DFT results

* Bi2S3 (R-3m): optB88-vdW average volume per atom 26.9 Å^3/atom; vs lab value: Bi2S3 (Pnma): volume 25.36 Å³/atom (diffraction)
* TiWMoNi (F-43m): MACE-MPA-0 (machine-learned potential) average volume per atom 14.6 Å^3/atom
* CaCuOS (Pmmm), at 5 GPa: DFT (PBEsol) average volume per atom 15.3 Å^3/atom
* ordered Ge0.125Si0.875 (P-43m), +2% [111] uniaxial strain: MACE-MPA-0 (machine-learned potential) average volume per atom 21.0 Å^3/atom
* TiAl3-type TaGa3: PET-OMat-S (machine-learned potential) average volume per atom 16.0 Å^3/atom; vs lab value: volume 16.05 Å³/atom (diffraction)
* TiSiO4 (P2_1): SevenNet-0 (machine-learned potential) average volume per atom 20.9 Å^3/atom
* WMoGe2Si2 (Cm), -1.2% biaxial strain in the (010) plane: r2SCAN meta-GGA average volume per atom 14.0 Å^3/atom
* ordered MoS0.25Se1.75 (P3m1): GFN1-xTB (tight binding) (remark: doubtful: it relaxed to a cell whose proportions differ from the given one's by over 8%) average volume per atom 20.0 Å^3/atom